Calculated properties

Formula; Space group; Case; Functional; Result; experimental value
AlGaIn4N6; Cm; -2.4% axial strain in the [100] direction; r2SCAN; "unit-cell parameter a 5.766 Å; unit cell dimension b 10.35 Å; lattice parameter c 5.512 Å; density 6.462 g cm⁻³; nearest-neighbor distance averaged over all atoms 1.990 Å; shortest bond length from Ga to its first coordination sphere 1.943 Å"; -
hexagonal molybdenum phosphide; -; ε_biax = +3.6% in the (0001) plane; PBE; "unit-cell parameter a 3.356 Å; lattice parameter c 3.126 Å; density 6.912 g cm⁻³; nearest-neighbor distance averaged over all atoms 2.490 Å; shortest bond length from P to its first coordination sphere 2.490 Å; maximum first-shell bond length around phosphorus 2.490 Å"; "unstrained MoP (P-6m2): density = 7.34 g/cm³; unstrained MoP (WC-type hexagonal, P-6m2): a = 3.226 Å (single crystal, 300 K, single-crystal X-ray diffraction)"
ordered In0.5Ga0.5Se; -; two-dimensional crystal; PBE; "unit-cell parameter a 3.938 Å; unit cell dimension b 6.851 Å; nearest-neighbor distance averaged over all atoms 2.532 Å; vertical distance between the top and bottom atoms 5.156 Å"; -
Sn3SSe5; P3m1; ε_biax = -2% in the (0001) plane; PBE+D3(BJ); "unit-cell parameter a 3.736 Å; lattice parameter c 18.28 Å; density 5.884 g cm⁻³; nearest-neighbor distance averaged over all atoms 2.681 Å; shortest bond length from Se to its first coordination sphere 2.699 Å; maximum first-shell bond length around selenium 2.704 Å"; -
ordered Ba0.5Sr0.5F2; R-3m; -; PBEsol; "unit-cell parameter a 4.213 Å; lattice parameter c 20.60 Å; density 4.735 g cm⁻³; nearest-neighbor distance averaged over all atoms 2.527 Å"; -
cubic sodium bismuthide; -; pressure: 2 GPa; PBEsol; "unit-cell parameter a 7.394 Å; density 4.568 g cm⁻³; nearest-neighbor distance averaged over all atoms 3.202 Å; avg. NN distance at the Na site (8 neighbors) 3.202 Å"; Na3Bi (hexagonal, P63/mmc) at ambient pressure: density = 3.7 g/cm³ (calculated density)
Ti2AlCuO6; R3; -; r2SCAN; "unit-cell parameter a 5.014 Å; lattice parameter c 13.47 Å; density 4.794 g cm⁻³; nearest-neighbor distance averaged over all atoms 1.898 Å; shortest bond length from Al to its first coordination sphere 1.891 Å; maximum first-shell bond length around aluminum 1.969 Å"; -
ordered Mg0.5Cd0.5Se0.25Te0.75; Amm2; +1% axial strain in the [001] direction; PBE; "unit-cell parameter a 4.549 Å; unit cell dimension b 9.109 Å; lattice parameter c 12.98 Å; density 4.540 g cm⁻³; nearest-neighbor distance averaged over all atoms 2.740 Å; shortest bond length from Cd to its first coordination sphere 2.730 Å"; -
Mn3Cu2SbO8; R-3m; -; PBE+U; "unit-cell parameter a 6.116 Å; lattice parameter c 15.40 Å"; -
AlB2-type hafnium diboride; -; -; r2SCAN; "unit-cell parameter a 3.134 Å; lattice parameter c 3.476 Å; density 11.24 g cm⁻³; nearest-neighbor distance averaged over all atoms 2.043 Å; shortest bond length from Hf to its first coordination sphere 2.509 Å; maximum first-shell bond length around hafnium 2.509 Å"; a = 3.141, c = 3.47 Å (ZrB2 type, hexagonal, X-ray diffraction), density = 11.2 g/cm³ (AlB2 type, X-ray density)
Mo3NbSe8; Pmm2; -3% axial strain in the [001] direction; r2SCAN+D3(BJ); "unit-cell parameter a 3.372 Å; unit cell dimension b 12.93 Å; lattice parameter c 5.620 Å; density 6.861 g cm⁻³; nearest-neighbor distance averaged over all atoms 2.519 Å; shortest bond length from Nb to its first coordination sphere 2.559 Å"; -
MnVP2; Pmn21; -; PBEsol; "unit-cell parameter a 3.071 Å; unit cell dimension b 5.278 Å; lattice parameter c 5.931 Å; density 5.798 g cm⁻³; nearest-neighbor distance averaged over all atoms 2.300 Å; shortest bond length from V to its first coordination sphere 2.293 Å"; -
IrTe2 (iridium ditelluride); C2/m; -; r2SCAN; "unit-cell parameter a 20.06 Å; unit cell dimension b 4.028 Å; lattice parameter c 5.402 Å; density 10.21 g cm⁻³; nearest-neighbor distance averaged over all atoms 2.641 Å; conventional unit cell angle β 90.39 degrees"; "a = 19.945, b = 3.996, c = 5.313 Å (powder XRD, on the paper's own axes); IrTe2 (P-3m1): density = 10.3 g/cm³ (X-ray density)"
orthorhombic NiMnGe; Pnma; +2.4% axial strain in the [010] direction; PBE; "unit-cell parameter a 5.930 Å; unit cell dimension b 3.752 Å; lattice parameter c 7.072 Å; density 7.863 g cm⁻³; nearest-neighbor distance averaged over all atoms 2.396 Å; shortest bond length from Mn to its first coordination sphere 2.526 Å"; NiMnGe (Pnma): a = 6.041, b = 3.717, c = 7.078 Å (100 K, synchrotron powder XRD, on the paper's own axes)
ZnFeTe2; P-4m2; +2.4% axial strain in the [110] direction; rev-vdW-DF2; "unit-cell parameter a 4.067 Å; lattice parameter c 6.061 Å; density 6.239 g cm⁻³; nearest-neighbor distance averaged over all atoms 2.662 Å; shortest bond length from Fe to its first coordination sphere 2.662 Å; maximum first-shell bond length around iron 2.926 Å"; -
BiSbSe3; -; sheet; PBE; "unit-cell parameter a 4.125 Å; nearest-neighbor distance averaged over all atoms 2.883 Å; vertical distance between the top and bottom atoms 6.973 Å; shortest bond length from Bi to its first coordination sphere 2.869 Å; maximum first-shell bond length around bismuth 3.099 Å"; -
MoMgPb2O6; I4/m; ε_biax = -2% in the (001) plane; PBE; "unit-cell parameter a 5.533 Å; lattice parameter c 8.295 Å; density 8.247 g cm⁻³; nearest-neighbor distance averaged over all atoms 2.083 Å; shortest bond length from Mo to its first coordination sphere 1.920 Å; maximum first-shell bond length around molybdenum 1.968 Å"; -
TaHfPb2O6; P4/mmm; -; PBEsol; "unit-cell parameter a 4.079 Å; lattice parameter c 8.144 Å; density 10.66 g cm⁻³; nearest-neighbor distance averaged over all atoms 2.188 Å; shortest bond length from O to its first coordination sphere 1.988 Å; maximum first-shell bond length around oxygen 2.084 Å"; -
orthorhombic nickel monosilicide; Pnma; ε_biax = +1.2% in the (001) plane; PBEsol; "unit-cell parameter a 5.143 Å; unit cell dimension b 3.416 Å; lattice parameter c 5.436 Å; density 6.037 g cm⁻³; nearest-neighbor distance averaged over all atoms 2.273 Å; shortest bond length from Ni to its first coordination sphere 2.273 Å"; "NiSi (Pnma): a = 5.175, b = 3.332, c = 5.609 Å (diffraction, on the paper's own axes); unstrained NiSi (B31 (MnP type), Pnma): density = 5.86 g/cm³"
Hf4CoIr3Sb4; P-43m; -1.5% uniaxial strain along [111]; r2SCAN; "unit-cell parameter a 6.220 Å; density 12.68 g cm⁻³; nearest-neighbor distance averaged over all atoms 2.647 Å; shortest bond length from Ir to its first coordination sphere 2.680 Å; maximum first-shell bond length around iridium 2.724 Å; average transverse strain 0.438 %"; -
ordered PbS0.6Te0.4; I4/mmm; -; LDA; "unit-cell parameter a 4.317 Å; lattice parameter c 30.24 Å; density 8.175 g cm⁻³; nearest-neighbor distance averaged over all atoms 2.924 Å"; -
Nb4Te3SSe4; -; sheet; LDA; "unit-cell parameter a 6.876 Å; nearest-neighbor distance averaged over all atoms 2.563 Å; vertical distance between the top and bottom atoms 3.554 Å; shortest bond length from Se to its first coordination sphere 2.555 Å; maximum first-shell bond length around selenium 2.584 Å"; -
Si2CO6; C2; pressure: 5 GPa; PBEsol; "unit-cell parameter a 7.416 Å; unit cell dimension b 4.737 Å; lattice parameter c 5.021 Å; density 3.092 g cm⁻³; nearest-neighbor distance averaged over all atoms 1.482 Å; shortest bond length from O to its first coordination sphere 1.381 Å"; -
Sn3GeO4; Cm; -; rVV10; "unit-cell parameter a 5.167 Å; unit cell dimension b 4.658 Å; lattice parameter c 11.89 Å; density 5.719 g cm⁻³; nearest-neighbor distance averaged over all atoms 2.101 Å; conventional unit cell angle β 91.54 degrees"; -